Simulation summary

Sb substituting for Se (site 3 of 5) in a sheet of Sn3SSe5 (1 in 15) was studied in WC (remark: doubtful), where its net spin magnetization integrated over the cell equals 0.963 μB. Within PBE, a neutral vacancy on the cesium sublattice in CsBC7 (space group Amm2) (pure-element reservoirs, 36-atom supercell) (remark: doubtful: it includes the strain energy of another functional's geometry) is found to have an E_form of 1.6 eV. Within PBE, a (010) slab of PtAuSn8 (slab thickness of about 12 Å, surface indexed in the ordered cell) is found to have a DOS within ~0.2 eV of E_F of 0.458 states/eV per atom. TaAsO5 (space group P4/nmm) was studied in PBE, where its ΔH_f equals -1.9 eV/atom. Within PET-OMat-S+D3(BJ) (machine-learned potential), Ga2TeSe (space group R3m) is found to have a cell volume per atom of 27 Å³ per atom. A two-dimensional crystal of InS (space group P6_3/mmc) (layer count 1) was studied in HSE06@PBE, where its calculated band-gap energy equals 2.6 eV. Measurements on bulk InS (Pnnm) find a band gap of 1.9 eV (single crystal, 300 K, optical measurements). Within RPBE, Li4NH (110) (space group I4_1/a) (6.8 Å thick film) is found to have an ionization energy of 3.1 eV. A two-dimensional crystal of HfTiS6 was studied in PBE, where its mean nearest-neighbour (NN) spacing equals 2.306 Å, its thickness t measured between outermost atomic centres equals 5.798 Å, its lattice parameter a equals 3.525 Å, its unit cell dimension b equals 5.091 Å, its average distance from Hf to its 8 nearest neighbors equals 2.619 Å and its average distance from Ti to its 8 nearest neighbors equals 2.558 Å.